{"compound": "RaTe", "space_group": "#63", "method": "HSE06+D3", "ΔE_f [eV/atom]": -1.87}
{"compound": "Ta₂Sc₃S₁₀(001) slab", "space_group": "#12", "method": "r2SCAN+D4", "surface energy σ [J m⁻²]": 0.12}
{"compound": "Ni₄DySi", "space_group": "#65", "method": "DFT (r2SCAN)", "ρ [g/cm3]": 8.91, "E_compound − E_competing phases [meV atom⁻¹]": -59, "Fermi-level density of states [per eV per atom]": 0.58}
{"compound": "Al₃Nb₁₂C₈", "space_group": "#193", "system": "H in an interstitial position (Hᵢ)", "method": "DFT (r2SCAN)", "binding energy for single-H insertion [eV]": 0.14, "volume occupied by a single inserted H atom [Å³]": -0.1, "H-induced change in net cell magnetic moment (one atom added) [Bohr magnetons]": 0.00}
{"compound": "Ga₂MgSiP₄", "space_group": "#121", "method": "G0W0 from r2SCAN, before the exciton", "calculated E_g (G0W0, no excitonic correction) [eV]": 2.41}
{"compound": "Hf₃Sc₄O₁₂", "space_group": "#2", "method": "hybrid DFT (HSE06)", "calculated direct gap E_g^dir [eV]": 6.08, "calculated energy gap including spin-orbit interaction [eV]": 5.98}
{"compound": "Be₄Mg₃Te₇", "space_group": "#4", "method": "DFT (r2SCAN)", "bulk modulus B [GPa]": 48}
{"compound": "AgI", "space_group": "I4/mmm", "experiment": "AgI (P63mc): band gap 2.8 eV; AgI (β): density 5.67 g/cm³ (β form or βγ mixture at ordinary temperature)", "method": "HSE06+D3", "calculated direct gap E_g^dir [eV]": 2.25, "calculated energy gap including spin-orbit interaction [eV]": 1.30, "ρ [g/cm3]": 6.57, "E_compound − E_competing phases [meV atom⁻¹]": 51}